| formula | symmetry | system | functional | remark | result | measured |
|---|---|---|---|---|---|---|
| rhombohedral NdFe12B6 | R-3m, no. 166 | - | PBE | - | length of lattice vector a 9.588 Å; c 7.455 Å | a = 9.61, c = 7.54 Å (rhombohedral) |
| tetragonal MoWO5 | I4mm, no. 107 | - | PBE | - | density of states within about 0.2 eV of the Fermi energy 0.409 states/eV per atom | - |
| rhombohedral TaNbC2 | R-3m, no. 166 | - | PBEsol | - | volume 11.0 Å3/atom | - |
| PbSe | - | ultrathin sheet, uniaxially strained in-plane by +1%, normal to a shortest lattice vector, remaining dimensions unchanged | PBEsol | - | ionisation energy 4.45 eV | - |
| hexagonal LaNbInC | P6_3mc, no. 186 | - | r²SCAN | - | enthalpy of formation -0.38 eV/atom | - |
| hexagonal ZnIn2GeO6 | P-6m2, no. 187 | - | MACE-MPA-0 (machine-learned potential) | - | volume 12.5 Å3/atom | - |
| rhombohedral ScGaS3 | R3c, no. 161 | - | PBE | - | enthalpy of formation -1.18 eV/atom | - |
| cubic Sr2HfSnO6 | Fm-3m, no. 225 | - | HSE06@PBE | - | calculated minimum direct energy gap 5.853 eV | - |
| LaSb2FeO6 | R3 | at 7.5 GPa | HSE03 | - | calculated band gap 1.88 eV | - |
| rhombohedral SnPbGe2 | R3m, no. 160 | uniaxial strain ∥ [0001]: +1%, transverse dimensions constant | PBE | - | density of states within about 0.2 eV of the Fermi energy 0.132 states/eV per atom; total energy per atom referenced to zero strain 0.679 meV/atom; uniaxial stress (tension positive) 0.766 GPa | - |
| rock-salt MgO | - | - | PBE+D4 | - | volume 9.6 Å3/atom | volume 9.33 Å³/atom (diffraction) |
| C | - | ultrathin sheet, uniaxially strained in-plane by +1%, normal to a shortest lattice vector | PBEsol | doubtful | electron work function 4.34 eV | - |
| Cu2InAlO4 | P-3m1 | -1% biaxial strain in the (10-10) plane | HSEsol | - | calculated band gap 2.09 eV | - |
| rhombohedral Si3Ge3N8 | R3, no. 146 | uniaxial [0001] strain of +4.5% | PBEsol | doubtful | mh* (harmonic average over directions) 1.315 m0 | - |
| HgI2 | - | ultrathin sheet, fixed CdI2 cell | r²SCAN | - | electron affinity 4.68 eV | - |
| WTe2 | - | sheet | LAK | - | electron affinity 3.60 eV | - |